formula, symmetry, case, theory, remark, result, measured
Cd1 Cl2, -, isolated sheet, PBEsol, -, theoretical widest band gap in the vicinity of the Fermi level 3.953 eV; theoretical HOMO-LUMO gap 3.953 eV, -
Sn2GeSi3N8, Pm, -, PBE, -, theoretical widest band gap in the vicinity of the Fermi level 1.925 eV; theoretical HOMO-LUMO gap 1.925 eV, -
Ca1 Cs1 H3, R3̄m, "neutral Cs-site vacancy (VCs), biaxial ε_∥ = -1%, (111) plane in the ordered lattice's basis, cell size 45 atoms", HSE06, -, theoretical widest band gap in the vicinity of the Fermi level 4.122 eV; theoretical HOMO-LUMO gap 0.000 eV; maximum spin magnetic moment on a single atom 0.026 μB, -
roquesite (CuInS₂), -, "Pb dopant on a Cu site (PbCu), site fraction 1/8", LDA, -, theoretical widest band gap in the vicinity of the Fermi level 0.291 eV; theoretical HOMO-LUMO gap 0.000 eV, "undoped CuInS2 (chalcopyrite, I-42d): band gap 1.55 eV (single crystal, 4.2 K, photoluminescence)"
SnGeO4, Cmmm, "neutral Sn-on-Ge antisite, 24-atom cell", LDA, -, theoretical widest band gap in the vicinity of the Fermi level 1.014 eV; theoretical HOMO-LUMO gap 1.014 eV, -
Bi1 Br4 O4 Sb3, -, isolated sheet, HSE03, -, theoretical widest band gap in the vicinity of the Fermi level 2.390 eV; theoretical HOMO-LUMO gap 2.390 eV, -
K2NiF4-type K₂MnF₄, -, "neutral H in an interstitial position (Hᵢ), 28-site supercell", HSE06, doubtful, theoretical widest band gap in the vicinity of the Fermi level 2.521 eV, -
Ge1 Mg1 N2, R3̄m, "Ag dopant on a Mg site (AgMg), site fraction 1/7", HSEsol, -, theoretical widest band gap in the vicinity of the Fermi level 2.370 eV; theoretical HOMO-LUMO gap 0.000 eV, "Ge1 Mg1 N2 (Pna21): band gap 4.28 eV (film, optical transmittance)"
Al2 Ga1 In1 O6, Cm, "Zn dopant on an Al site (ZnAl) (site 2 of 2), site fraction 1/6", HSE06+D4, -, theoretical widest band gap in the vicinity of the Fermi level 3.637 eV; theoretical HOMO-LUMO gap 0.339 eV; total spin magnetic moment of the cell 1 μB; maximum spin magnetic moment on a single atom 0.257 μB, -
Li2 O2 Pd1, Immm, -, HSE06@PBE, -, theoretical widest band gap in the vicinity of the Fermi level 2.997 eV; theoretical HOMO-LUMO gap 2.997 eV, -
Mo1 S2 Se2 W1, Pm, -, rev-vdW-DF2, -, theoretical widest band gap in the vicinity of the Fermi level 0.791 eV; theoretical HOMO-LUMO gap 0.791 eV, "Mo1 S2 Se2 W1 (alloy, P63/mmc): optical gap 1.74 eV (nanostructure, UV-Vis absorbance)"
O6 Pb2 Ti1 Zr1, Pmm2, "Cl dopant on an O site (ClO) (next to 2 Ti), site fraction 1/24", LDA, -, theoretical widest band gap in the vicinity of the Fermi level 2.417 eV; theoretical HOMO-LUMO gap 0.000 eV, -
InF3, R-3c, "Ga substituting for In, 1 in 8", rVV10, -, theoretical widest band gap in the vicinity of the Fermi level 3.991 eV; theoretical HOMO-LUMO gap 3.991 eV, undoped InF3 (R-3c): band gap 8.2 eV
O4 Ta1 Y1, P2₁, "neutral Y-site vacancy (VY), 24-site supercell", PBE0@PBE, -, theoretical widest band gap in the vicinity of the Fermi level 3.227 eV; theoretical HOMO-LUMO gap 2.162 eV; total spin magnetic moment of the cell 1 μB; maximum spin magnetic moment on a single atom 0.239 μB, undoped O4 Ta1 Y1 (phase not stated): optical gap 5.0 eV (luminescence excitation spectrum)
Bi4 S1 Sb2 Te8, P1̄, "Mg dopant on a Bi site (MgBi) (next to 2 S and 4 Te), site fraction 1/8", LDA, -, theoretical widest band gap in the vicinity of the Fermi level 0.400 eV; theoretical HOMO-LUMO gap 0.000 eV, -
SnSi2C3, P3m1, "neutral Si-on-Sn antisite, 54-atom cell", r²SCAN0, -, theoretical widest band gap in the vicinity of the Fermi level 2.526 eV; theoretical HOMO-LUMO gap 2.526 eV, -
defect chalcopyrite CdIn₂Te₄, -, "Sb dopant on a Cd site (SbCd), site fraction 1/5", r²SCAN+D3(BJ)-ATM, -, theoretical widest band gap in the vicinity of the Fermi level 1.203 eV; theoretical HOMO-LUMO gap 0.000 eV, "undoped CdIn2Te4 (I-4): band gap 1.15 eV (293 K, indirect, unpolarized, optical absorption)"
ordered Ge₀.₅Si₂.₅N₄, I4̄, "S dopant on a N site (SN) (next to 1 Ge and 2 Si), 6.25% S substitution", PBE+D3(BJ), -, theoretical widest band gap in the vicinity of the Fermi level 1.645 eV; theoretical HOMO-LUMO gap 0.000 eV, -
cubic La₂O₃, Ia3̄, "Ba dopant on a La site (BaLa) (site 2 of 2), site fraction 1/16", HSE06+D3(BJ), -, theoretical widest band gap in the vicinity of the Fermi level 4.678 eV; theoretical HOMO-LUMO gap 0.000 eV; total spin magnetic moment of the cell 1 μB; maximum spin magnetic moment on a single atom 0.093 μB, "La2O3 (C-form, Ia-3): optical gap 5.6 eV (film, onset of strong absorption, UV absorption edge)"
willemite-II Si3N4, I-43d, -, HSE06, -, theoretical widest band gap in the vicinity of the Fermi level 5.461 eV; theoretical HOMO-LUMO gap 5.461 eV, Si3N4 (amorphous): band gap 5.0 eV (approximate value)
beta-GaS, -, "neutral S-site vacancy (VS), (0001)-oriented, in-plane biaxial strain of +0.8%, supercell size 32 atoms", PBE+D3(BJ), -, theoretical widest band gap in the vicinity of the Fermi level 0.540 eV; theoretical HOMO-LUMO gap 0.540 eV, undoped GaS (P63/mmc): band gap 2.53 eV
6H-CdI₂, P3m1, "Se dopant on an I site (SeI) (site 3 of 6), 16.7% Se substitution", HSE03, -, theoretical widest band gap in the vicinity of the Fermi level 1.926 eV; theoretical HOMO-LUMO gap 0.000 eV; total spin magnetic moment of the cell 1 μB; maximum spin magnetic moment on a single atom 0.460 μB, undoped CdI2 (phase not stated): band gap 3.48 eV
S1 Zn1, Cm, "neutral S-site vacancy (VS) (site 4 of 7), 42-site supercell", r2SCAN, -, theoretical widest band gap in the vicinity of the Fermi level 2.457 eV; theoretical HOMO-LUMO gap 2.457 eV, "undoped S1 Zn1 (β, F-43m): band gap 3.6 eV (0 K)"
delafossite AgInO₂, R3̄m, "Mg dopant on an In site (MgIn), 14.3% Mg substitution", HSE06+D3(BJ), -, theoretical widest band gap in the vicinity of the Fermi level 1.657 eV; theoretical HOMO-LUMO gap 0.000 eV; total spin magnetic moment of the cell 0.987 μB; maximum spin magnetic moment on a single atom 0.102 μB, undoped AgInO2 (R-3m): band gap 2.0 eV
β-LaSc₃B₄O₁₂, R32, -, HSE06, -, theoretical widest band gap in the vicinity of the Fermi level 6.526 eV; theoretical HOMO-LUMO gap 6.526 eV, -
ordered In₀.₅Al₀.₅N, R3̄m, with -0.5% equibiaxial strain parallel to (0001) in the ordered crystal's frame, PBEsol, -, theoretical widest band gap in the vicinity of the Fermi level 1.999 eV; theoretical HOMO-LUMO gap 1.999 eV, "In0.5Al0.5N (alloy, wurtzite, P63mc): optical gap 2.56 eV (film, sputtered on sapphire, degenerate n-type 10^20-10^21 cm-3, Burstein-Moss shifted)"
ordered AlP₀.₅As₀.₅, R3m, -, HSE06+D3(BJ), -, theoretical widest band gap in the vicinity of the Fermi level 2.050 eV; theoretical HOMO-LUMO gap 2.050 eV, -
ordered Sn₀.₁₂₅Si₀.₈₇₅C, P3m1, -, r2SCAN, -, theoretical widest band gap in the vicinity of the Fermi level 1.219 eV; theoretical HOMO-LUMO gap 1.219 eV, -
Cd1 Te3 Zn2, P3m1, "neutral Te-site vacancy (VTe) (next to 4 Zn), 24-site supercell", HSE06, -, theoretical widest band gap in the vicinity of the Fermi level 1.831 eV; theoretical HOMO-LUMO gap 1.831 eV, -
Bi1 Cu1 S2, Pnma, -, r²SCAN+D3(BJ)-ATM, -, theoretical widest band gap in the vicinity of the Fermi level 0.747 eV; theoretical HOMO-LUMO gap 0.747 eV, band gap 1.65 eV
ordered In₀.₅Ga₀.₅Se, -, "Cd dopant on an In site (CdIn) in a sheet, 25% Cd substitution", HSE06, -, theoretical widest band gap in the vicinity of the Fermi level 1.370 eV; theoretical HOMO-LUMO gap 0.498 eV; total spin magnetic moment of the cell 1 μB; maximum spin magnetic moment on a single atom 0.138 μB, -
MgCdZn2O4, Pm, "neutral H interstitial, 32-atom cell", PBEsol+D3, -, theoretical widest band gap in the vicinity of the Fermi level 0.803 eV; theoretical HOMO-LUMO gap 0.000 eV, -